Calculations on Al2GaIn2P5 (space group I-4m2, no. 119) with r²SCAN+D3(BJ) (remark: doubtful: it includes the strain energy of another functional's geometry) yield an energy of formation of -0.52 eV per atom.
Calculations on AlLaS2 (space group P2_1/m, no. 11) with TPSS yield a mean electron mass of 0.40 electron masses.
With r²SCAN+SOC, we obtain for epsilon-SnCu3 (space group Pmmn, no. 59) (+0.8% biaxial strain in the (001) plane) a volume of 14.1 Å³ per atom. Experimentally, unstrained SnCu3 (Pmmn) has a volume of 14.05 Å³/atom (diffraction).
Calculations on As2Se3 (space group P-3m1) (+2.4% biaxial strain in the (0001) plane) with rev-vdW-DF2 yield an energy relative to the unstrained cell of 9.414 meV/atom and a mean in-plane stress, positive in tension of 2.513 GPa.
Calculations on BiAg3S4 (space group I-42m, no. 121) with HSE06 hybrid DFT (remark: doubtful) yield a calculated band gap of 0.24 eV.
Calculations on TlKRb2I4 (space group P2/m, no. 10) with SevenNet-0+D3(BJ) (machine-learned potential) yield a lowest optical phonon at the zone centre (negative if imaginary) of 10.59 cm⁻¹.
With r2SCAN meta-GGA, we obtain for Ge4Sn2S4TeSe (space group Cm) (-0.5% biaxial strain in the (001) plane) (remark: doubtful: it relaxed to a cell whose proportions differ from the given one's by over 8%; without LO-TO splitting) a top optical phonon of 265 cm⁻¹.
Calculations on VGe2I6 (space group C2/m, no. 12) with r2SCAN meta-GGA (remark: doubtful: it includes the strain energy of another functional's geometry) yield an energy of formation of -0.65 eV per atom.
With HSE06 hybrid DFT, we obtain for zircon-type VLuO4 (+0.8% biaxial strain in the (001) plane) a strain normal to the (001) plane of -0.433 %.
With DFT (PBEsol), we obtain for TiKO3 (space group C2/m, no. 12) (on the lattice of KHfO3) (remark: without LO-TO splitting) a top optical phonon of 841 cm⁻¹.
With optPBE-vdW, we obtain for AlIrMnTa (space group F-43m, no. 216) (+1.5% uniaxial strain along [111]) a lowest optical phonon at the zone centre (negative if imaginary) of 156.1 cm⁻¹.
Calculations on GaAl2InPSb3 (space group Cm, no. 8) with HSE06 hybrid DFT yield an energy of formation of -0.28 eV per atom.
Calculations on BaAuCdGe2 (space group I-4m2) with SCAN+rVV10 yield a volume of 22.9 Å³ per atom.
With r2SCAN meta-GGA, we obtain for MgAu2SiSe4 (space group I-42m) an energy of formation of -0.44 eV per atom.
Calculations on chalcopyrite ZnSiP2 (space group I-42d) (-3% uniaxial strain along [110]) with DFT (PBEsol) (remark: doubtful) yield a mean electronic relative permittivity of 10.91 and a long-wavelength refractive index (mean over directions) of 3.302. When unstrained ZnSiP2 (I-42d) is measured, the electronic permittivity is 9.26 (in the basal plane, 300 K, infrared reflectivity) and the refractive index is 3.31 (at 600 nm, in the basal plane, 300 K).
With HSE06 hybrid DFT, we obtain for Zn2SSe (space group I-42d, no. 122) an energy of formation of -0.92 eV per atom.
Calculations on Cs2Na3LiBiAs (space group Pm) with r²SCAN+D3(BJ) yield a calculated smallest direct gap of 0.592 eV.
With DFT (PBEsol), we obtain for AuIn2ScO6 (space group P-1, no. 2) a mean electron mass of 1.06 electron masses.
Calculations on RhScLiP (space group F-43m, no. 216) with mTASK yield a hole mass (harmonic mean over directions) of 0.257 m_e.
Calculations on TiHfZnMgN4 (space group P2/m, no. 10) (+1.2% biaxial strain in the (001) plane) with B1WC yield a calculated smallest direct gap of 1.890 eV.
Calculations on Ag2HgGeSSe3 (space group Cm) (+1% biaxial strain in the (001) plane) with DFT-LDA yield a lowest optical phonon at the zone centre (negative if imaginary) of 21.17 cm⁻¹.
Calculations on V2Si (space group I4/mcm) with DFT (PBEsol) yield a density of states within about 0.2 eV of the Fermi level of 1.093 states/eV per atom, a shear modulus (Hill average) of 106.9 GPa, a Young's modulus (Hill average) of 272.4 GPa, an elastic constant C11 of 303.2 GPa, an elastic constant C12 of 166.0 GPa and an elastic constant C13 of 132.8 GPa.
With PET-OMAD-S+D3(BJ) (machine-learned potential), we obtain for In3Ga3P5Bi (space group Cm, no. 8) an elastic Debye temperature of 263.7 K.
Calculations on L12 PtFe3 (space group Pm-3m) with PET-OMat-S (machine-learned potential) yield a volume of 13.1 Å³ per atom. Experimentally, it has a volume of 12.97 Å³/atom (diffraction).
Calculations on Al3NPAs (space group Imm2, no. 44) with DFT (PBEsol) yield a lowest optical phonon at the zone centre (negative if imaginary) of 96.03 cm⁻¹, a mean lattice thermal conductivity at 300 K of 19.78 W/(m K) and a mean lattice thermal conductivity at 300 K with a single isotope of each element of 19.78 W/(m K).
With r²SCAN+rVV10, we obtain for Sr2BiNbO6 (space group C2/m) a mean electron mass of 0.50 electron masses.
Calculations on HgO (space group P3_221, no. 154) (+2.4% uniaxial strain along [0001]) with r²SCAN+D3(BJ) yield a volume of 16.4 Å³ per atom. Experiment gives unstrained HgO (Imm2) a volume of 16.13 Å³/atom (diffraction).
Calculations on YScSe2 (space group R-3m) with HSE06 hybrid DFT (remark: doubtful: it includes the strain energy of another functional's geometry) yield an energy of formation of -1.85 eV per atom.
Calculations on NaGaIn2Br6 (space group R-3) with HSE06 hybrid DFT yield an energy of formation of -0.99 eV per atom.
With r2SCAN meta-GGA, we obtain for In3BN2P2 (space group P3m1, no. 156) a density of 5.417 g/cm³, a mean distance to the nearest neighbour of 2.045 Å, a lattice constant a of 3.590 Å, a lattice constant c of 12.22 Å and a mean distance from the In site to its first shell of neighbours of 2.191 Å.
Calculations on Si2TeS3 (space group C2) with DFT (PBEsol) yield a volume of 24.8 Å³ per atom.
With DFT (PBEsol), we obtain for InAg2BSe4 (space group I-4, no. 82) an elastic Debye temperature of 193.7 K.